Simulation summary

## Ca2HgNP [P4/mmm]
DFT-r2SCAN results
elastic constant C33: 154.8 GPa
elastic constant C44: 37.99 GPa
Poisson's ratio (Hill average): 0.251
longitudinal speed of sound in a polycrystal: 4.921 km/s
transverse speed of sound in a polycrystal: 2.836 km/s
elastic Debye temperature: 346.0 K

## LaRh2PtB [#123]
DFT-PBEsol results
elastic constant C33: 337.2 GPa
elastic constant C44: 34.43 GPa
Drude plasma energy (mean over directions): 2.516 eV
Drude plasma energy (in the basal plane): 2.691 eV
Drude plasma energy (along c): 2.124 eV
resistivity times mean free path, ρλ (mean over directions): 51.34 10⁻¹⁶ Ω m²

## Cs2ZnTiTe4 [I-42m]
DFT-PBEsol results
elastic constant C33: 53.03 GPa
elastic constant C44: 11.58 GPa
Poisson's ratio (Hill average): 0.266
longitudinal speed of sound in a polycrystal: 2.544 km/s
transverse speed of sound in a polycrystal: 1.436 km/s
elastic Debye temperature: 145.0 K

## CsLiZnSe2 [I-4m2]
DFT (LDA) results
elastic constant C33: 48.95 GPa
elastic constant C44: 24.98 GPa
Poisson's ratio (Hill average): 0.228
longitudinal speed of sound in a polycrystal: 3.619 km/s
transverse speed of sound in a polycrystal: 2.148 km/s
elastic Debye temperature: 246.2 K

## MgYIr2In2 [#164]
DFT-PBEsol results
elastic constant C33: 105.9 GPa
elastic constant C44: 33.80 GPa
Poisson's ratio (Hill average): 0.377
longitudinal speed of sound in a polycrystal: 3.772 km/s
transverse speed of sound in a polycrystal: 1.679 km/s
elastic Debye temperature: 210.3 K

## NbPd4 [#87]
DFT-PBEsol results
elastic constant C33: 289.8 GPa
elastic constant C44: 113.0 GPa
Poisson's ratio (Hill average): 0.337
longitudinal speed of sound in a polycrystal: 5.301 km/s
transverse speed of sound in a polycrystal: 2.626 km/s
elastic Debye temperature: 356.5 K

## CaAl2SnO6 [#146]
DFT-r2SCAN results
elastic constant C33: 271.6 GPa
elastic constant C44: 89.70 GPa
Poisson's ratio (Hill average): 0.259
longitudinal speed of sound in a polycrystal: 7.910 km/s
transverse speed of sound in a polycrystal: 4.514 km/s
elastic Debye temperature: 686.8 K

## HfPS [#129]
optB86b-vdW results
elastic constant C33: 206.0 GPa
elastic constant C44: 69.78 GPa
Poisson's ratio (Hill average): 0.309
longitudinal speed of sound in a polycrystal: 5.058 km/s
transverse speed of sound in a polycrystal: 2.658 km/s
elastic Debye temperature: 347.9 K

## V3Mo3Sb2 [#155]
DFT-PBEsol results
elastic constant C33: 350.1 GPa
elastic constant C44: 118.9 GPa
Poisson's ratio (Hill average): 0.283
longitudinal speed of sound in a polycrystal: 6.267 km/s
transverse speed of sound in a polycrystal: 3.446 km/s
elastic Debye temperature: 461.0 K

## ReAlSn [#107]
DFT-PBEsol results
elastic constant C33: 306.4 GPa
elastic constant C44: 153.4 GPa
Poisson's ratio (Hill average): 0.215
longitudinal speed of sound in a polycrystal: 5.524 km/s
transverse speed of sound in a polycrystal: 3.328 km/s
elastic Debye temperature: 432.8 K

## HfTaB4 [#191]
DFT-PBEsol results
elastic constant C33: 480.4 GPa
elastic constant C44: 264.8 GPa
Poisson's ratio (Hill average): 0.180
longitudinal speed of sound in a polycrystal: 7.153 km/s
transverse speed of sound in a polycrystal: 4.468 km/s
elastic Debye temperature: 695.4 K

## TaNb5C3 [#146]
DFT-PBEsol results
elastic constant C33: 447.9 GPa
elastic constant C44: 66.63 GPa
Poisson's ratio (Hill average): 0.329
longitudinal speed of sound in a polycrystal: 6.324 km/s
transverse speed of sound in a polycrystal: 3.195 km/s
elastic Debye temperature: 444.8 K

## HfTaSi2C4 [P3m1]
DFT-PBEsol results
elastic constant C33: 380.2 GPa
elastic constant C44: 19.84 GPa
Poisson's ratio (Hill average): 0.361

## Pb2MgSn2S5 [R-3m]
DFT-PBEsol results
elastic constant C33: 93.83 GPa
elastic constant C44: 46.87 GPa
Poisson's ratio (Hill average): 0.286
longitudinal speed of sound in a polycrystal: 4.200 km/s
transverse speed of sound in a polycrystal: 2.301 km/s
elastic Debye temperature: 267.1 K

## CaMgTl2Br6 [#148]
DFT-PBEsol results
elastic constant C33: 26.08 GPa
elastic constant C44: 9.29 GPa
highest zone-centre vibration of the computed cell: 228.7 cm⁻¹
Poisson's ratio (Hill average): 0.349
longitudinal speed of sound in a polycrystal: 2.577 km/s
transverse speed of sound in a polycrystal: 1.241 km/s

## BaMoO4 [#141]
DFT-PBEsol results
elastic constant C33: 143.0 GPa
elastic constant C44: 14.87 GPa
Poisson's ratio (Hill average): 0.378
longitudinal speed of sound in a polycrystal: 4.167 km/s
transverse speed of sound in a polycrystal: 1.846 km/s
elastic Debye temperature: 233.5 K
experiment: BaMoO4 (I41/a): Debye temperature = 295 K (calorimetric, relaxation calorimetry at very low temperatures)

## BaSr2In [#139]
DFT-PBEsol results
elastic constant C33: 20.51 GPa
elastic constant C44: 13.11 GPa
Poisson's ratio (Hill average): 0.244
longitudinal speed of sound in a polycrystal: 2.731 km/s
transverse speed of sound in a polycrystal: 1.589 km/s
elastic Debye temperature: 148.5 K

## V5Fe [#123]
DFT-PBEsol results
elastic constant C33: 337.7 GPa
elastic constant C44: 56.74 GPa
Poisson's ratio (Hill average): 0.363
longitudinal speed of sound in a polycrystal: 6.619 km/s
transverse speed of sound in a polycrystal: 3.072 km/s
elastic Debye temperature: 446.0 K

## Li3ScAs2 [#164]
DFT-PBEsol results
elastic constant C33: 116.2 GPa
elastic constant C44: 51.81 GPa
Poisson's ratio (Hill average): 0.177
longitudinal speed of sound in a polycrystal: 5.753 km/s
transverse speed of sound in a polycrystal: 3.604 km/s
elastic Debye temperature: 473.6 K

## EuB2 [#139]
DFT-r2SCAN results
remark: not the ground state
elastic constant C33: 168.9 GPa
elastic constant C44: -497.4 GPa
largest spin moment on one atom: 6.444 μB

## Ir4RhAl5 [#83]
DFT-PBEsol results
elastic constant C33: 380.6 GPa
elastic constant C44: 135.7 GPa
Poisson's ratio (Hill average): 0.293
longitudinal speed of sound in a polycrystal: 5.605 km/s
transverse speed of sound in a polycrystal: 3.034 km/s
elastic Debye temperature: 425.4 K

## La2ZnNiSb2 [P-6m2]
DFT-PBEsol results
elastic constant C33: 97.06 GPa
elastic constant C44: 51.21 GPa
Drude plasma energy (mean over directions): 3.047 eV
Drude plasma energy (in the basal plane): 3.609 eV
Drude plasma energy (along c): 1.340 eV
resistivity times mean free path, ρλ (mean over directions): 19.73 10⁻¹⁶ Ω m²

## MgCd2Zn5O8 [#156]
DFT-PBEsol results
elastic constant C33: 208.8 GPa
elastic constant C44: 25.92 GPa
Poisson's ratio (Hill average): 0.382
longitudinal speed of sound in a polycrystal: 5.452 km/s
transverse speed of sound in a polycrystal: 2.385 km/s
elastic Debye temperature: 343.1 K

## HgGaI [#156]
rev-vdW-DF2 results
elastic constant C33: 15.51 GPa
elastic constant C44: 13.23 GPa
Poisson's ratio (Hill average): 0.277
longitudinal speed of sound in a polycrystal: 1.965 km/s
transverse speed of sound in a polycrystal: 1.091 km/s
elastic Debye temperature: 113.2 K

## Mg2PdH4 [#139]
DFT-PBEsol results
elastic constant C33: 188.6 GPa
elastic constant C44: 41.03 GPa
Poisson's ratio (Hill average): 0.270
longitudinal speed of sound in a polycrystal: 5.642 km/s
transverse speed of sound in a polycrystal: 3.165 km/s
elastic Debye temperature: 505.2 K

## YZrB4 [#191]
HSE12 results
elastic constant C33: 426.3 GPa
elastic constant C44: 224.5 GPa
Poisson's ratio (Hill average): 0.113
longitudinal speed of sound in a polycrystal: 9.470 km/s
transverse speed of sound in a polycrystal: 6.257 km/s
elastic Debye temperature: 917.0 K

## WCoGe [#186]
DFT-HSE06 results
elastic constant C33: 250.6 GPa
elastic constant C44: 72.20 GPa
Poisson's ratio (Hill average): 0.301
longitudinal speed of sound in a polycrystal: 4.996 km/s
transverse speed of sound in a polycrystal: 2.667 km/s
elastic Debye temperature: 373.1 K

## Ca2Au2AsBi [#156]
DFT-PBEsol results
elastic constant C33: 67.29 GPa
elastic constant C44: 34.56 GPa
Poisson's ratio (Hill average): 0.314
longitudinal speed of sound in a polycrystal: 3.320 km/s
transverse speed of sound in a polycrystal: 1.729 km/s
elastic Debye temperature: 201.9 K

## MgSc2CSb [#123]
DFT-PBEsol results
elastic constant C33: 187.4 GPa
elastic constant C44: 72.35 GPa
Drude plasma energy (mean over directions): 3.426 eV
Drude plasma energy (in the basal plane): 3.205 eV
Drude plasma energy (along c): 3.830 eV
resistivity times mean free path, ρλ (mean over directions): 19.33 10⁻¹⁶ Ω m²

## CaHfN2 [#166]
DFT-r2SCAN results
elastic constant C33: 374.9 GPa
elastic constant C44: 124.7 GPa
Poisson's ratio (Hill average): 0.193
longitudinal speed of sound in a polycrystal: 6.889 km/s
transverse speed of sound in a polycrystal: 4.251 km/s
elastic Debye temperature: 594.2 K

## VNb5N6 [#189]
DFT-PBEsol results
elastic constant C33: 673.3 GPa
elastic constant C44: 208.2 GPa
Poisson's ratio (Hill average): 0.243
longitudinal speed of sound in a polycrystal: 8.700 km/s
transverse speed of sound in a polycrystal: 5.070 km/s
elastic Debye temperature: 774.3 K

## HgGeF6 [#148]
DFT-PBEsol results
elastic constant C33: 49.78 GPa
elastic constant C44: 20.01 GPa
Poisson's ratio (Hill average): 0.268
longitudinal speed of sound in a polycrystal: 2.547 km/s
transverse speed of sound in a polycrystal: 1.435 km/s
elastic Debye temperature: 198.1 K